Crystal  Symmetry  System  observed  Theory  Remark  Bulk modulus [GPa]
orthorhombic Li<sub>7</sub>Pb<sub>2</sub>  Cmmm, orthorhombic  -  -  DFT (PBE)  -  24
orthorhombic RuCoPtAg  Pmmm, orthorhombic  -  -  MACE-MPA-0 (machine-learned potential)  -  192
tetragonal BaCaTi<sub>2</sub>O<sub>6</sub>  P4/mmm, tetragonal  -  -  DFT (PBEsol)  -  182
rhombohedral InB<sub>4</sub>Sb<sub>5</sub>  R3m, rhombohedral  -  -  MACE-MPA-0 (machine-learned potential)  -  84
tetragonal TiTaRuAl  P4mm, tetragonal  -  -  PET-OMat-S (machine-learned potential)  -  155
NaYS2  R-3m  -  -  PET-MAD-S 1.6 (machine-learned potential)  -  49
trigonal Ti<sub>2</sub>MnCN<sub>2</sub>  P3m1, trigonal  -  -  MACE-MPA-0 (machine-learned potential)  -  172
orthorhombic HfTaSi  Pnma, orthorhombic  -  -  SevenNet-l3i5 (machine-learned potential)  -  151
orthorhombic Ni<sub>3</sub>Cu<sub>3</sub>Al<sub>2</sub>  Pmm2, orthorhombic  -  -  PET-OMat-S (machine-learned potential)  -  159
trigonal Zr<sub>2</sub>S<sub>3</sub>Se  P3m1, trigonal  -  -  GFN1-xTB (tight binding)  doubtful: it relaxed to a cell whose proportions differ from the given one's by over 8%  52
AuZn3  Pm-3m  -  -  PET-OMAD-S (machine-learned potential)  -  121
orthorhombic HTiS<sub>2</sub>  Cmcm, orthorhombic  -  -  PET-OMat-S (machine-learned potential)  -  72
tetragonal B<sub>2</sub>SbAs  P-4m2, tetragonal  on the lattice of B2SbP  -  DFT (PBE)  -  155
rhombohedral ZrGeO<sub>4</sub>  R-3m, rhombohedral  -  ZrGeO4 (I41/a): bulk modulus = 238 GPa (high-pressure angle-dispersive powder X-ray diffraction)  rigid-ion Morse (force field)  -  101
rhombohedral InAlN<sub>2</sub>  R-3m, rhombohedral  on the lattice of ScAlN2  -  PET-OMat-S (machine-learned potential)  -  271
SnGe2Si3N8  Pm  -  -  MACE-MPA-0 (machine-learned potential)  -  155
rhombohedral Ga<sub>5</sub>AlAs<sub>6</sub>  R3, rhombohedral  -  -  GFN1-xTB (tight binding)  -  55
trigonal Ti<sub>3</sub>Mo<sub>2</sub>Cu<sub>5</sub>  P3m1, trigonal  -  -  EAM (force field)  -  107
tetragonal Al<sub>3</sub>PAs<sub>2</sub>  I-4m2, tetragonal  -  -  DFT (PBE)  -  72
tetragonal CrN  I4/mmm, tetragonal  -  CrN (Pnma): bulk modulus = 243 GPa (zero-pressure modulus from compression)  rVV10  -  240
monoclinic PdCoGeSi  Pm, monoclinic  -  -  PET-OMat-S (machine-learned potential)  -  153
MoWO5  Amm2  -  -  PET-OMat-S (machine-learned potential)  -  175
hexagonal MoB<sub>2</sub>  P6<sub>3</sub>/mmc, hexagonal  -  MoB2 (R-3m): bulk modulus = 314 GPa (powder, synchrotron XRD in diamond anvil cell to 24.1 GPa)  MACE-MPA-0 (machine-learned potential)  -  339
hexagonal HfIrSi  P-62m, hexagonal  -  -  PET-OMat-S (machine-learned potential)  -  209
rock-salt ScN  Fm-3m  -  bulk modulus = 221 GPa (powder, synchrotron XRD in a diamond anvil cell to 53.9 GPa)  MACE-MPA-0 (machine-learned potential)  -  192
monoclinic Y<sub>2</sub>In<sub>2</sub>AlGaN<sub>6</sub>  Pm, monoclinic  -  -  MACE-MPA-0+D3(BJ) (machine-learned potential)  -  169
rhombohedral InGaSSe  R3m, rhombohedral  -  -  MACE-MPA-0+D3(BJ) (machine-learned potential)  -  26
B1 InN  -  -  bulk modulus = 163 GPa (rock-salt, high-pressure phase, zero-pressure value, energy-dispersive XRD)  SevenNet-l3i5 (machine-learned potential)  -  154
monoclinic RuCo<sub>2</sub>NiSi<sub>8</sub>  Cm, monoclinic  -  -  PET-OMat-S (machine-learned potential)  -  155
Mg2ZrSnO6  P4/mmm  -  -  SevenNet-l3i5 (machine-learned potential)  -  159
tetragonal PbTiO<sub>3</sub>  -  -  bulk modulus = 81.56 GPa  DFT (PBE)  -  64
CaTiO3  Pm-3m  on the lattice of PbTiO3  unstrained CaTiO3 (Pnma): bulk modulus = 176 GPa  DFT (PBE)  -  132